formula & space group & case & method & remark & result & experimental value \\
\hline
thallium gallium selenide & I-4m2 & - & r2SCAN & - & volume 26 Å³/atom & TlGaSe2 (I4/mcm): volume 26.01 Å³/atom (diffraction) \\
Rb2AgNbS4 & I-4 & - & HSE06, on r2SCAN's cells & - & HSE06 gap's slope with pressure -104.5 meV per GPa & - \\
EuRu2P2 & I4/mmm & - & r2SCAN+rVV10 & - & largest atomic moment 6.76 μB; magnetisation 0.95 T; size of the spin polarisation at Fermi level 35 %; lead of parallel spins over the best other order 10 meV per magnetic atom & - \\
lithium niobite (LiNbO2) & - & - & r2SCAN, for its lowest face & - & surface energy 1.14 J/m²; ionisation energy of the face 1.29 eV & - \\
KNbI3Br3 & R3m & - & r2SCAN+rVV10 & - & density 3.90 g/cm³; energy above competing phases 60 meV/atom; cohesive energy 3.04 eV/atom & - \\
antifluorite dipotassium hexachloroplatinate & - & - & r2SCAN+rVV10 & - & energy of formation -1.5 eV/atom & formation enthalpy -1259 kJ/mol (298.15 K) \\
LaNi2Ga2 & I4/mmm & - & r2SCAN & - & density 7.45 g/cm³; energy above competing phases 27 meV/atom; cohesive energy 4.33 eV/atom; states at Fermi level 0.88 per eV per atom & - \\
Cr(SO4)F & I-4 & - & r2SCAN & - & largest atomic moment 2.40 μB; magnetisation 0.00 T; lead of parallel spins over the best other order -18 meV per magnetic atom & - \\
Cs2KScBr6 & I4/m & - & r2SCAN+rVV10, harmonic & - & lowest optical phonon at Γ (negative if imaginary) by r2SCAN 20 cm⁻¹; highest phonon at Γ without the LO shift by r2SCAN 247 cm⁻¹; lowest phonon among the waves that double the cell (negative if imaginary) by r2SCAN -12 cm⁻¹; most imaginary phonon (negative, or 0 if there is none) by r2SCAN -12 cm⁻¹; top of the phonon spectrum by r2SCAN 280 cm⁻¹ & - \\
HgTa3Te6 & P-3m1 & - & r2SCAN+rVV10 & - & density 9.01 g/cm³; energy above competing phases 53 meV/atom; cohesive energy 4.41 eV/atom; states at Fermi level 0.53 per eV per atom & - \\
Sr2BN2H & Cmcm & - & r2SCANh & - & volume 16 Å³/atom & - \\
Na4Bi2HgO8 & P2 & - & r2SCAN & - & theoretical least direct gap 1.32 eV & - \\
PtI3Cl & Cc & - & r2SCAN+rVV10 & - & net moment 0.0 μB/atom & - \\
rubidium hydrogen sulphate & P1 & - & QSGW & - & least direct gap by QSGW 10.93 eV & - \\
NdPt3B & P4mm & - & PBE & 4f moments left out & net moment 0.0 μB/atom & - \\
MgAl2B6 & P6/mmm & no spin & PBE & - & shear modulus 128 GPa; Young's modulus 310 GPa & - \\
KLiMn2O4 & Immm & - & r2SCAN+U+rVV10 & - & volume 11 Å³/atom & - \\
NiMnS2 & Pmc2_1 & - & HSE06 & - & theoretical band gap 0.1 eV & - \\
indium oxide hydroxide & Pmn2_1 & - & r2SCAN & - & energy of formation -1.6 eV/atom & - \\
Ba2CuO2Cl & R-3m & - & r2SCANh & - & net moment 0.0 μB/atom & - \\
CsMnHP3O10 & C2 & - & r2SCAN+U & - & volume 15 Å³/atom & volume 14.49 Å³/atom (diffraction) \\
Cs4BiSbCl12 & P4/mmm & - & HSE06 & - & theoretical least direct gap 1.47 eV & - \\
Li2Er2Cr4O15 & P1 & - & r2SCAN+U & - & energy of formation -2.3 eV/atom & - \\
Cu2GaS2Br & I-4m2 & - & r2SCAN+rVV10 & - & volume 20 Å³/atom & - \\
LiCa2P & P6_3/mmc & - & r2SCAN & - & density 1.87 g/cm³; energy above competing phases 85 meV/atom; cohesive energy 3.10 eV/atom; states at Fermi level 0.10 per eV per atom & - \\
CuNiF5 & C2/c & - & r2SCAN+U & - & volume 11 Å³/atom & - \\
Ni4MnO5 & I4/m & - & r2SCAN+U & - & net moment 0.0 μB/atom & - \\
Na3LiRe4O16 & P1 & - & HSE06 & - & net moment 0.0 μB/atom & - \\
AcBi2NiReO9 & P2_1 & - & r2SCAN+U & - & volume 14 Å³/atom & - \\
ZrSnTe & P4/nmm & - & r2SCAN & - & net moment 0.0 μB/atom & - \\
Hg3Zn2Te5 & Imm2 & - & r2SCAN+rVV10 & - & shear modulus 17 GPa; Young's modulus 46 GPa & - \\
InZrSe3 & P-3m1 & - & r2SCAN+rVV10 & - & net moment 0.0 μB/atom & - \\